Simulation summary

PBE run on monoclinic TaNbSe₃ (space group P2₁/m, no. 11) finished: density of states within about 0.2 eV of the Fermi level = 0.446 states/eV per atom
r2SCAN run on Ta2Nb2TiMoN6 (space group P-6) finished: density = 9.643 g/cm³, mean distance to the nearest neighbour = 2.065 Å, lattice constant a = 5.177 Å, lattice constant c = 5.754 Å, mean distance from the Ti site to its 6 nearest neighbours = 2.140 Å
PBE run on orthorhombic RuPd₂Ni₃Si₃ (space group Amm2, no. 38), +1.5% equibiaxial strain in (001) finished: density of states within about 0.2 eV of the Fermi level = 0.489 states/eV per atom
r²SCAN+rVV10 run on trigonal Se (space group P3₂21, no. 154), +2% axial strain in the [0001] direction (remark: doubtful: it relaxed to a cell whose proportions differ from the given one's by over 8%) finished: volume = 26.6 Å³/atom [experiment: unstrained Se (P3121): volume 26.10 Å³/atom (diffraction)]
PBE+U run on cubic Cr₃SbF₁₂ (space group Im-3m, no. 229) finished: lattice constant a = 8.045 Å
PBEsol run on tetragonal Hf₃NbO₈ (space group P-4m2, no. 115) finished: volume = 10.7 Å³/atom
PET-OMAD-S (machine-learned potential) run on tetragonal ordered Mg₀.₂₅Zn₀.₇₅O (space group I-42m, no. 121), -0.75% equibiaxial strain in (001) finished: energy relative to the unstrained cell = 0.422 meV/atom, mean in-plane stress, positive in tension = -0.781 GPa
PBEsol run on hexagonal MgBeSe₂ (space group P6₃mc, no. 186) finished: hole mass (harmonic mean over directions) = 0.524 m_e
PBEsol run on trigonal MnPt₂Pd₉ (space group P-3m1, no. 164), using the MnPt₂Ni₉ cell parameters finished: largest spin moment on one atom = 3.282 μB
rVV10 run on rhombohedral MnSbS₃ (space group R-3, no. 148), -2.4% equibiaxial strain in (0001) finished: hole mass (harmonic mean over directions) = 1.926 m_e, largest spin moment on one atom = 2.423 μB, energy relative to the unstrained cell = 11.07 meV/atom, mean in-plane stress, positive in tension = -3.608 GPa
PBE run on YFeGa3Ge (space group I4mm) finished: largest spin moment on one atom = 0.900 μB
r2SCAN run on tetragonal MgHfO₃ (space group P4mm, no. 99), using the MgTiO₃ cell parameters finished: calculated band gap = 2.76 eV
MACE-MPA-0 (machine-learned potential) run on tetragonal Pb₂FeNbO₆ (space group P4/mmm, no. 123) finished: volume = 13.4 Å³/atom
PW91 run on tetragonal BaGe₂P₂ (space group I4/mmm, no. 139) finished: density of states within about 0.2 eV of the Fermi level = 0.387 states/eV per atom
r2SCAN run on body-centered cubic Ta finished: bulk modulus = 205 GPa [experiment: bulk modulus 200 GPa (bcc)]
PBEsol run on orthorhombic ordered Sn₀.₂₅Si₀.₂₅Ge₀.₅ (space group Pmm2, no. 25), -2% equibiaxial strain in (010) finished: volume = 24.2 Å³/atom